DFT results

| compound | symmetry | case | functional | remark | result | experiment |
|---|---|---|---|---|---|---|
| tetragonal Hf2AuNiCu2In2 | P-4m2 | - | optPBE-vdW | - | electronic DOS in a window of about ±0.2 eV centered on the Fermi energy 0.244 states/eV per atom | - |
| rhombohedral CuCrTe2 | R-3m | at a pressure of 2 GPa | DFT (PBEsol) | - | total magnetic moment per atom 0.75 Bohr magnetons per atom | - |
| Mo2Al3 | I4/mmm | at 6 GPa | LAK | - | reflectance R at λ = 589 nm 55.52 %; refractive index at 589 nm 3.507; imaginary refractive index (589 nm) 3.351; refractive index at 193 nm 2.267; imaginary refractive index (193 nm) 2.765 | - |
| monoclinic HfTiCSi | Pm | +3% biaxial strain parallel to (100) | PET-OMAD-S (machine-learned potential) | - | V/N 14.4 Å³/atom | - |
| orthorhombic ordered In0.4Ga0.6As | Imm2 | +1% biaxial strain parallel to (001) | MACE-MPA-0 (machine-learned potential) | - | V/N 26.2 Å³/atom | - |
| rhombohedral zinc metasilicate | R3c | - | r2SCAN meta-GGA | - | V/N 8.4 Å³/atom | ZnSiO3 (C2/c): volume = 11.05 Å³/atom (diffraction) |
| tetragonal W7Si | I4/mmm | using the Ta7Si cell parameters | SOGGA11 | - | electronic DOS in a window of about ±0.2 eV centered on the Fermi energy 0.593 states/eV per atom | - |
| cubic Pt7Ge | Fm-3m | - | GFN1-xTB (tight binding) | - | V/N 16.4 Å³/atom | - |
| Ni3PdPt4Pb4 | I4mm | -3% biaxial strain in the (100) plane | r2SCAN meta-GGA | - | strain perpendicular to the (100) plane 4.497 % | - |
| SmGd2AlN | P4/mmm | - | DFT (PBEsol) | - | V/N 22.3 Å³/atom | - |
| tetragonal MgNb2Pt9 | P4/mmm | - | HSE06 hybrid DFT | - | V/N 15.4 Å³/atom | - |
| tetragonal barium zirconium selenide | I4/mcm | - | r2SCAN meta-GGA | - | formation energy per atom -1.92 eV per atom | - |
| orthorhombic ordered In0.2Ga0.8P0.4As0.6 | Imm2 | - | r2SCAN meta-GGA | - | formation energy per atom -0.44 eV per atom | - |
| tetragonal Ta6VCrMn8 | I4/mmm | - | HSE06 hybrid DFT | - | wavenumber of the lowest-lying optical phonon at the Brillouin zone centre (negative if imaginary) 75.85 cm-1 | - |
| Ti2FeIr2PdAl2 | P-4m2 | - | PET-OMat-S (machine-learned potential) | - | formation energy per atom -0.83 eV per atom | - |
| cubic Cd3SbBr3 | Pm-3m | - | HSE12s | - | calculated electronic band gap 0.00 eV | - |
| Mg2ZnSnSe4 | Pmm2 | - | MACE-MPA-0 (machine-learned potential) | - | V/N 22.8 Å³/atom | - |
| orthorhombic CaCd2O3 | Cmmm | - | r2SCAN meta-GGA | - | formation energy per atom -1.58 eV per atom | - |
| trigonal NbPt2Se3Te3 | P3m1 | - | HSE06+D3(BJ) | - | electronic DOS in a window of about ±0.2 eV centered on the Fermi energy 0.309 states/eV per atom | - |
| triclinic Li2HSbS4 | P1 | - | r2SCAN meta-GGA | - | V/N 21.3 Å³/atom | - |
| orthorhombic Sr2Ni2Al | Immm | - | MACE-MPA-0 (machine-learned potential) | - | wavenumber of the lowest-lying optical phonon at the Brillouin zone centre (negative if imaginary) 95.04 cm-1 | - |
| rhombohedral CdFeC2O6 | R-3 | ferromagnetically ordered | HSE06 hybrid DFT | - | total magnetic moment per atom 0.40 Bohr magnetons per atom | - |
| cubic BaNdPt4 | F-43m | - | r2SCAN meta-GGA | - | total magnetic moment per atom 0.59 Bohr magnetons per atom | - |
| tetragonal NbAl8 | I4/mmm | - | DFT (PBEsol) | without LO-TO splitting | highest-frequency Γ mode without LO–TO splitting 304 cm-1 | - |
| V5Ag7 | C2/m | - | DFT (PBEsol) | - | V/N 15.4 Å³/atom | - |
| tetragonal BaMnAl6 | P4/mmm | - | MACE-MPA-0 (machine-learned potential) | - | elastic stiffness constant C44 28.24 GPa; Poisson's ratio (Hill) 0.284; vL (polycrystal) 5.539 km/s; transverse sound velocity vt of the polycrystalline aggregate 3.042 km/s; Debye temperature (elastic) 367.2 K | - |
| orthorhombic Nb3Cr2Mo3 | Immm | - | DFT-LDA | - | calculated electronic band gap 0.00 eV | - |
| monoclinic CoI3 | C2/m | ε_[010] = -1.6%, uniaxial | r2SCAN+rVV10 | - | V/N 30.8 Å³/atom | - |
| tetragonal Lu2ScO2 | I4/mmm | - | DFT (PBEsol) | - | formation energy per atom -2.13 eV per atom | - |
| rhombohedral V2Fe2Co3 | R3m | using the Mn2Fe2Co3 cell parameters | r2SCAN meta-GGA | - | total magnetic moment per atom 1.60 Bohr magnetons per atom | - |
| tetragonal ordered Pd2AgMg0.5Zn0.5 | P4/mmm | - | r2SCAN meta-GGA | - | formation energy per atom -0.41 eV per atom | - |
| rhombohedral Zr2PtNiSi2 | R3m | - | B3LYP | - | calculated minimum vertical band gap 2.201 eV | - |